Simulation summary

NiPd₂Sn (space group P4/mmm, #123) by PET-OMAD-S (machine-learned potential) -> bulk modulus B0 168 GPa
NH₄At (space group Imm2, #44), +2% biaxial strain in the (001) plane by DFT (r2SCAN) -> mean atomic volume 17.6 A^3/atom
Na2SnCd2Te4 (space group C2/m) by EV93 (remark: doubtful) -> hole conductivity effective mass (directional harmonic mean) 0.511 mₑ
CaIr2SiGe (space group I4mm) by hybrid DFT (HSE06) -> DOS near EF (about ±0.2 eV) 0.213 states/eV per atom, GH 91.31 GPa, aggregate Young's modulus Y (VRH) 225.9 GPa, elastic modulus C11 292.1 GPa, elastic modulus C12 103.8 GPa, elastic modulus C13 75.21 GPa
RhZnSn (space group F-43m, #216) by DFT (r2SCAN) -> mean atomic volume 18.7 A^3/atom
ScGaAlN₃ (space group Imm2, #44) by DFT-LDA -> ΔEf -1.40 eV/atom
W₂InGaO₈ (space group Imm2, #44), at 6 GPa by DFT (PBEsol) -> DOS near EF (about ±0.4 eV) 0.436 states/eV per atom
InGaS₃ (space group P2₁/m, #11), on the lattice of InGaSe3 by rVV10 -> computed E_gap 0.70 eV [lab value: unstrained InGaS3 (P61): band gap 2.73 eV (imaging spectroscopic ellipsometry)]
In₂Te (space group P-3m1, #164) by r²SCAN+D3(BJ) -> mean atomic volume 30.6 A^3/atom
In₃P₂N (space group Imm2, #44) by DFT (r2SCAN) -> lowest zone-center optical phonon frequency (negative if imaginary) 70.35 cm^-1
TiWCAs (space group P6₃mc, #186) by DFT (r2SCAN) -> resistivity ρ at 300 K 30.5 μΩ cm
BaCaIn2N2 (space group Imma) by DFT-LDA (remark: doubtful: it includes the strain energy of another functional's geometry) -> ΔEf -0.61 eV/atom